Computed values

indium titanium tungsten nitride (InTiWN2) in P3m1, no spin by DFT-r2SCAN => volume 12.7 Å³ per atom
chromium nitride (Cr7N) in P4/nmm by DFT-r2SCAN => volume 11.9 Å³ per atom
intermetallic Ti3Cu in Pm-3n by DFT-r2SCAN => volume 15.4 Å³ per atom; vs lab value: Ti3Cu (P4/mmm): volume 15.53 Å³/atom (diffraction)
intermetallic Mn4Ni5Cu6Al in P4/mmm by DFT-r2SCAN => volume 11.8 Å³ per atom